HSE06 predicts that CsGaSe2 in C2/c has a computed band gap of 3.47 eV. r²SCAN gives Ti3SiC3 in P63/mmc, no. 194 a computed band gap of 0.00 eV. HSE06 gives Al2WSiON4 in P63mc a computed band gap of 1.87 eV. r2SCAN+rVV10 gives Ge3Sb4Te3 in R3m, no. 160 a computed band gap of 0.09 eV. an optimally tuned hybrid with spin-orbit coupling predicts that Li2Nb4O11 in R3c has a computed band gap of 4.67 eV. r²SCAN gives YAg3 in Pmmn, no. 59 a computed band gap of 0.00 eV. HSE06 gives GaGeAsSe in P63mc a computed band gap of 1.11 eV. DD-RSH-CAM with spin-orbit coupling predicts that Zn2AuAlSe4 in I-42m, no. 121 has a computed band gap of 2.15 eV. r²SCAN predicts that Nb6AuIn in Pmna, no. 53 has a computed band gap of 0.00 eV. HSE06 predicts that Cs2TlCuVTe4 in C2 has a computed band gap of 0.00 eV. HSE06 predicts that FeAsSe in P21/c has a computed band gap of 1.73 eV. As measured, FeAsSe (P21/c) has a band gap of 0.6 eV (Arrhenius slope of resistivity). HSE06 predicts that Bi2O2ICl in Pmma has a computed band gap of 2.76 eV. As measured, Bi2O2ICl (alloy, P4/nmm) has a band gap of 1.86 eV (optical absorption edge).